Computed values

MgZn3O4 in Cmcm by DFT-HSE06 => calculated maximum bandgap in the neighbourhood of the Fermi energy 3.188 eV, calculated electronic gap between occupied and empty levels 3.188 eV [observed: Mg0.25Zn0.75O (alloy, wurtzite, P63mc): band gap = 3.8 eV (film, 300 K, optical absorption)]
wurtzite-derived beryllium silicon nitride, beryllium-site palladium, 1 of 8 replaced by DFT-HSE06 => calculated maximum bandgap in the neighbourhood of the Fermi energy 3.018 eV, calculated electronic gap between occupied and empty levels 1.665 eV, cell spin magnetic moment 2 μB, largest atomic spin magnetic moment 1.041 μB
MgCdI4 in R-3m, cadmium-site aluminum, 1 of 4 replaced by DSH => calculated maximum bandgap in the neighbourhood of the Fermi energy 2.046 eV
scheelite-type calcium wolframate, calcium-site barium, 25% Ba doping by HISS => calculated maximum bandgap in the neighbourhood of the Fermi energy 6.736 eV, calculated electronic gap between occupied and empty levels 6.736 eV